scheelite-type MoCaO4 (space group I41/a); LAK (remark: without LO-TO splitting); top zone-centre optical mode: 886 cm^-1 [measured: highest zone-centre phonon = 877 cm⁻¹ (Raman spectroscopy)]
CsCl-type TlBr; PBE (remark: too near zero to be told from an imaginary frequency; without LO-TO splitting); top zone-centre optical mode: 17 cm^-1 [measured: zone-centre TO phonon = 43 cm⁻¹ (table mostly at 300 K)]
Al14Ca12O33 (space group I-4); r2SCANh (remark: without LO-TO splitting); top zone-centre optical mode: 943 cm^-1
MnBaO3 (space group P63mc); optB86b-vdW (remark: without LO-TO splitting); top zone-centre optical mode: 654 cm^-1 [measured: highest zone-centre phonon = 660 cm⁻¹ (single crystal, 295 K, Raman)]
Nb3KO8 (space group Cmcm); optB88-vdW (remark: without LO-TO splitting); top zone-centre optical mode: 964 cm^-1
Cu3BiS3 (space group P212121); PBE0 (remark: without LO-TO splitting); top zone-centre optical mode: 342 cm^-1 [measured: Cu3BiS3 (P212121): highest zone-centre phonon = 331 cm⁻¹ (film, Raman)]
monoclinic MnBiO3 (space group C2/c); PBE (remark: without LO-TO splitting); top zone-centre optical mode: 506 cm^-1 [measured: highest zone-centre phonon = 637 cm⁻¹ (at 300 K, by Raman spectroscopy, on a single crystal)]
B1 RbBr; BLYP (remark: without LO-TO splitting); top zone-centre optical mode: 70 cm^-1 [measured: RbBr (Fm-3m): highest zone-centre phonon = 88 cm⁻¹ (film, far-infrared transmission)]
Ba2CuTeO6 (space group C2/m); PBEsol (remark: without LO-TO splitting); top zone-centre optical mode: 654 cm^-1
CoRbF3 (space group Pm-3m); MS2 (remark: without LO-TO splitting); top zone-centre optical mode: 383 cm^-1 [measured: highest zone-centre phonon = 372.6 cm⁻¹ (infrared reflectivity fit)]
rock salt RbI; HSE06 (remark: without LO-TO splitting); top zone-centre optical mode: 67 cm^-1 [measured: RbI (Fm-3m): highest zone-centre phonon = 76 cm⁻¹ (film, far-infrared transmission)]
rock-salt MnO (space group Fm-3m); PBEsol (remark: without LO-TO splitting); top zone-centre optical mode: 281 cm^-1 [measured: highest zone-centre phonon = 292 cm⁻¹ (antiferromagnetic, rhombohedrally distorted rocksalt, single crystal, 5 K, far-infrared reflectivity)]
orthorhombic K3SbS4; PET-MAD, harmonic, on a structure that the potential relaxed and DFT didn't (remark: without LO-TO splitting); top zone-centre optical mode: 373 cm^-1 [measured: highest zone-centre phonon = 390 cm⁻¹ (powder, Raman)]
chalcopyrite FeCuS2; PET-OMat, harmonic, on a structure that the potential relaxed and DFT didn't (remark: without LO-TO splitting); top zone-centre optical mode: 340 cm^-1
B1 MgS; PBE0 (remark: without LO-TO splitting); top zone-centre optical mode: 233 cm^-1 [measured: highest zone-centre phonon = 240 cm⁻¹ (infrared spectroscopy)]
gray tin (Sn); BLYP (remark: without LO-TO splitting); top zone-centre optical mode: 158 cm^-1 [measured: Sn (diamond cubic (alpha-Sn), Fd-3m): highest zone-centre phonon = 198 cm⁻¹ (film, 300 K, Raman spectroscopy)]
BiTeI (space group P3m1); OFR2 (remark: without LO-TO splitting); top zone-centre optical mode: 152 cm^-1 [measured: highest zone-centre phonon = 150 cm⁻¹ (trigonal layered ambient-pressure phase, single crystal, polarised Raman spectroscopy)]
1T-PtS2; BEEF-vdW (remark: without LO-TO splitting); top zone-centre optical mode: 319 cm^-1 [measured: PtS2 (P-3m1): highest zone-centre phonon = 343 cm⁻¹ (film, Raman)]
sulvanite Cu3VS4 (space group P-43m); optB88-vdW (remark: without LO-TO splitting); top zone-centre optical mode: 428 cm^-1
3R-InCuO2; AM05 (remark: without LO-TO splitting); top zone-centre optical mode: 652 cm^-1 [measured: highest zone-centre phonon = 678 cm⁻¹ (3-layer polytype, powder, Raman)]
AlTi2C MAX phase; PET-MAD, harmonic, on a structure that the potential relaxed and DFT didn't (remark: without LO-TO splitting); top zone-centre optical mode: 629 cm^-1
chalcopyrite GaAgS2; PET-OMAD, harmonic, on a structure that the potential relaxed and DFT didn't (remark: without LO-TO splitting); top zone-centre optical mode: 349 cm^-1 [measured: highest zone-centre phonon = 368 cm⁻¹ (a transverse E mode)]
LiH (space group Fm-3m); r2SCAN+rVV10 (remark: without LO-TO splitting); top zone-centre optical mode: 614 cm^-1 [measured: highest zone-centre phonon = 592 cm⁻¹ (zone-centre TO phonon)]
zinc blende InSb (space group F-43m); PET-OMAD, harmonic, on a structure that the potential relaxed and DFT didn't (remark: without LO-TO splitting); top zone-centre optical mode: 175 cm^-1 [measured: highest zone-centre phonon = 179.6 cm⁻¹ (zincblende, 300 K, polarized micro-Raman)]